Simulation summary

Calculations on SrLa₄Ti₄O₁₅ (P3c1, no. 158) with r²SCAN yield a clamped-ion permittivity ε∞ computed with the r2SCAN functional of 5.28.
Calculations on RbSrBiO3 (P-3m1) with r²SCAN yield a clamped-ion permittivity ε∞ computed with the r2SCAN functional of 3.56.
Calculations on ZrTiSe₄ (P2/c, no. 13) with r²SCAN yield a clamped-ion permittivity ε∞ computed with the r2SCAN functional of 15.71.
Calculations on KWO₂N (P4mm, no. 99) with r²SCAN yield a clamped-ion permittivity ε∞ computed with the r2SCAN functional of 4.37.
With r²SCAN, we obtain for Cs₂NaAsI₆ (Fm-3m, no. 225) a clamped-ion permittivity ε∞ computed with the r2SCAN functional of 4.54.
With r²SCAN, we obtain for CuSbPoI₂ (P3m1, no. 156) a clamped-ion permittivity ε∞ computed with the r2SCAN functional of 11.56.
With r²SCAN, we obtain for NaLiZnS₂ (P3m1, no. 156) a clamped-ion permittivity ε∞ computed with the r2SCAN functional of 4.34.
With r²SCAN, we obtain for Ba₂AlSbO₆ (Fm-3m, no. 225) a clamped-ion permittivity ε∞ computed with the r2SCAN functional of 4.10.
Calculations on KBrCl₂ (Pbca, no. 61) with r²SCAN yield a clamped-ion permittivity ε∞ computed with the r2SCAN functional of 3.08.
Calculations on Cu₄TiTe₄ (P-43m, no. 215) with r²SCAN yield a clamped-ion permittivity ε∞ computed with the r2SCAN functional of 11.53.
With r²SCAN, we obtain for LiCaSb (Pnma, no. 62) a clamped-ion permittivity ε∞ computed with the r2SCAN functional of 9.06.
With r²SCAN, we obtain for silver tricyanomethanide (AgC₄N₃) (Cmcm, no. 63) a clamped-ion permittivity ε∞ computed with the r2SCAN functional of 2.57.
Calculations on rutile germania with r²SCAN yield a clamped-ion permittivity ε∞ computed with the r2SCAN functional of 4.01. In the lab, it shows an electronic permittivity of 4.4 (along c).
With r²SCAN, we obtain for NaLiSiO₃ (Cc, no. 9) a clamped-ion permittivity ε∞ computed with the r2SCAN functional of 2.45.
With r²SCAN, we obtain for Sr₃O₂(O₂) (Imm2, no. 44) a clamped-ion permittivity ε∞ computed with the r2SCAN functional of 3.32.
With r²SCAN, we obtain for TlPbOF (Pmc2₁, no. 26) a clamped-ion permittivity ε∞ computed with the r2SCAN functional of 5.36.